Calculated properties

ZnAlBSe$_{4}$ [I$\bar{4}$, no. 82] / PBEsol / electron effective mass 0.22 m_0
AgVGe [P4/nmm, no. 129] / optPBE-vdW / volume per atom 16.8 A^3/atom
Hf$_{3}$N$_{4}$ [R$\bar{3}$m, no. 166] / LDA / volume per atom 11.6 A^3/atom [experimental value: Hf3N4 (I-43d): volume = 10.75 Å³/atom (diffraction)]
Y$_{3}$PdAg$_{2}$ [P$\bar{3}$m1, no. 164] / r²SCAN / lowest ω$_{opt}$(Γ) (< 0 if imaginary) 43.28 1/cm
CaZnMg$_{2}$O$_{4}$ [Pmm2, no. 25] / LDA / static dielectric constant 38.1
TaRhRu2 [I-4m2] / MACE-MPA-0 (machine-learned potential) / B$_{0}$ 280 GPa
MgLu3O [Pm-3m], +3% biaxial strain in the (111) plane / PET-OMAD-S (machine-learned potential) / lowest ω$_{opt}$(Γ) (< 0 if imaginary) 86.93 1/cm
CeScSi [I4/mmm, no. 139], -3% biaxial strain parallel to (001) / PBEsol / volume per atom 21.7 A^3/atom [experimental value: unstrained CeScSi (I4/mmm): volume = 24.26 Å³/atom (diffraction)]
NiPdO$_{2}$ [I4$_{1}$22, no. 98] / PBEsol / density of states within about 0.4 eV of the Fermi energy 0.446 states/eV per atom / arithmetic mean of the Voigt and Reuss shear moduli 45.80 GPa / E$_{VRH}$ 127.5 GPa / maximum zone-centre vibrational frequency of the computational cell 629.8 1/cm / energy of mixing ΔE$_{mix}$ (reference states: PdO and NiO, both in space group P42/mmc) 21.72 meV per atom / Poisson's ratio (Voigt–Reuss–Hill average) 0.391
In$_{2}$B$_{2}$O$_{4}$SeS [Cm, no. 8] / SevenNet-0 (machine-learned potential) (remark: without LO-TO splitting) / highest-frequency Γ mode without LO–TO splitting 1403 1/cm
CsKO [R3m] / RPA@r2SCAN (remark: doubtful: it includes the strain energy of another functional's geometry) / ΔE$_{f}$ -1.12 eV per atom
Cd$_{5}$Ag [P$\bar{6}$m2, no. 187] / PBEsol / bulk resistivity at room temperature 6.0 μΩ·cm
SrHfIrAl [F$\bar{4}$3m, no. 216] / HSE03 / calculated direct band gap 1.677 eV / harmonic mean of the directional hole effective masses 0.353 m_0
Mg$_{2}$ZnN$_{2}$ [I4/mmm, no. 139], -2.4% biaxial strain parallel to (100) / LDA / total energy per atom referenced to zero strain 15.97 meV per atom / average in-plane stress (tensile positive) -9.605 GPa
NaLi$_{2}$H$_{3}$I$_{2}$ClBr$_{3}$ [P1, no. 1] / PBEsol / mean nearest-neighbour (NN) distance of sodium for a coordination number of 4 2.919 Å
tetragonal SrHfO3 [I4/mcm], +2% biaxial strain in the (001) plane / PET-OMAD-S+D3(BJ) (machine-learned potential) / volume per atom 13.6 A^3/atom
NbNiSn [F$\bar{4}$3m, no. 216], external pressure of 4.5 GPa / HSE06 / lowest ω$_{opt}$(Γ) (< 0 if imaginary) 208.2 1/cm
Ti3Ni [P4/mmm] / r²SCAN / volume per atom 15.1 A^3/atom
RuSn2 [I4/mcm], +0.8% biaxial strain in the (100) plane / PBEsol / density of states within about 0.2 eV of the Fermi energy 0.646 states/eV per atom / total energy per atom referenced to zero strain 1.851 meV per atom / average in-plane stress (tensile positive) 1.913 GPa
ScPt5S [P4/mmm] / LDA / volume per atom 15.2 A^3/atom
BaSr$_{3}$Hf$_{4}$O$_{12}$ [P4/mmm, no. 123], with the lattice vectors of BaSr$_{3}$Ti$_{4}$O$_{12}$ / GW (G0W0@r2SCAN) / calculated electronic band gap 5.79 eV
WSiGe [P3$_{2}$12, no. 153] / PBEsol / calculated electronic band gap 0.00 eV
K$_{2}$HfBr$_{6}$ [C2/m, no. 12], with the lattice vectors of Tl$_{2}$HfBr$_{6}$ / r²SCAN / mean electronic dielectric constant ε$_{∞}$ 3.165 / directionally averaged long-wavelength refractive index 1.779
Ga$_{5}$Al$_{3}$TeSe$_{7}$ [P3m1, no. 156], -2.25% biaxial strain parallel to (0001) / r2SCAN+D3(BJ) / volume per atom 24.6 A^3/atom